Within r2SCAN, defect pyrochlore TlTaO3(100) is found to have a surface energy of 1.1 J/m². Within r²SCAN+U, WTeO6 in R-3 is found to have a density of 6.97 g/cm³ and an energy above competing phases of 19 meV/atom. BaPdPtIn2 in P4/nmm was studied in r2SCAN, where its density equals 9.04 g/cm³, its energy above competing phases equals -1 meV/atom, its cohesive energy equals 4.07 eV/atom and its states at Fermi level equals 0.57 per eV per atom. NaFeO2 in Pmmn was studied in r²SCAN+U+rVV10, where its formation energy equals -1.8 eV per atom. As measured, NaFeO2 (phase not stated) has a formation enthalpy of -706.1 kJ/mol, or -1.8296 eV/atom (298.15 K). Within r²SCAN+rVV10, Rh2Bi(10-12) in P63/mmc is found to have a work function of 4.3 eV. Tl11AgSr12Br24Cl12 in Imm2 was studied in r²SCAN+rVV10, where its net magnetic moment equals 0.0 μB per atom. B9C3N8 in P-4m2 was studied in r2SCAN, where its bulk modulus equals 387 GPa. NbP in I41md was studied in r2SCAN, where its bulk modulus equals 195 GPa. Experimentally, it has a bulk modulus of 207 GPa (synchrotron XRD in a diamond anvil cell). Within r²SCAN+U, Ga3CrO6 in P21/m is found to have a volume of 11 Å³ per atom. LuY3Ti4O14 in R-3m was studied in r2SCAN, where its bulk modulus equals 205 GPa. Within r²SCAN+rVV10, CsNaMoO4 in F-43m is found to have a volume of 26 Å³ per atom. The oxygen interstitial (O_i) in Zr5As4 in P63/mcm was studied in r2SCAN, where its binding energy of one added O atom equals 2.62 eV, its volume that one added O atom takes up equals 17.6 Å³ and its change of the cell's net moment with one O atom added equals 0.00 μB. Na3Nb4O8 in P-6m2 was studied in r2SCAN, where its theoretical band gap equals 0.0 eV. Within r2SCAN, SrMgSn2O6 in R-3 is found to have a formation energy of -2.3 eV per atom. cation-ordered wurtzite Zn3WN4 was studied in the study of doping limits (r²SCAN+rVV10, against HSE06's band edges), where its p-type doping limit above the valence-band top equals 0.86 eV and its n-type doping limit below the conduction-band bottom equals 0.45 eV. Within r2SCAN, Bi2CdO6 in P321 is found to have a net magnetic moment of 0.0 μB per atom. Within r2SCAN, Gd12Al12O35 in Pm is found to have a volume of 11 Å³ per atom. Within r²SCAN+rVV10, Al2SnS4 in P43212 is found to have a volume of 23 Å³ per atom. Within r²SCAN+rVV10, Ga4AlN5 in I-4 is found to have a bulk modulus of 203 GPa. Cd2SnGeN4 in Pmn21 was studied in r²SCAN+rVV10, where its density equals 6.91 g/cm³, its energy above competing phases equals 72 meV/atom and its cohesive energy equals 3.67 eV/atom. Within HSE06, MgBeSi2N4 in Pc is found to have a theoretical band gap of 6.3 eV. Cs2PbC14Bi6 in Pm was studied in r²SCAN+rVV10, where its volume equals 23 Å³ per atom. ScTi15O32 in Amm2 was studied in r²SCAN+U, where its formation energy equals -3.3 eV per atom. Within r2SCAN, CaLa2Gd2MgSi2O12 in I41/acd (remark: the magnetic order is undecided) is found to have a net magnetic moment of 0.7 μB per atom. NaAlSiTeSe2S in P1 was studied in r²SCAN+rVV10, where its density equals 3.45 g/cm³, its energy above competing phases equals 24 meV/atom and its cohesive energy equals 3.82 eV/atom. BaSr(O2)2 in P4/mmm was studied in r2SCAN, where its formation energy equals -2.1 eV per atom. orpiment (As2S3) was studied in r2SCAN, where its density-of-states mass of the electrons equals 3.55 mₑ, its density-of-states mass of the holes equals 2.08 mₑ, its electrons' least distance to the next band, among the states near their edge equals 0.00 eV, its electron mass in the lightest direction equals 1.10 mₑ, its electron mass in the heaviest direction equals 2.09 mₑ and its distance from the electrons' edge to the other spin's equals 0.00 eV. CuAu3Al2 in P4mm was studied in r2SCAN, where its shear modulus equals 36 GPa and its Young's modulus equals 98 GPa. NaSr2(SO4)(SeO4)(OH) in P3121 was studied in r2SCAN, where its theoretical band gap equals 4.0 eV. Within HSE06, Ca3Al3NbSi2O14 in P321 is found to have a theoretical band gap of 5.7 eV. Within the study of a defect (r²SCAN+rVV10, against HSE06's band edges, with one trapped carrier's self-interaction removed), Cl on S's site in Ag3TiTaS6 in P3 is found to have a defect's formation energy in mid-gap, under the growth that favours it of 0.14 eV. Within PET-MAD, Zr3O3N2 in Cmcm (temperature: 1200) is found to have a difference between the largest and the smallest expansion along the cell's axes, from 300 K to 1200 K, in dynamics under a universal potential of 4.5 10⁻⁶/K.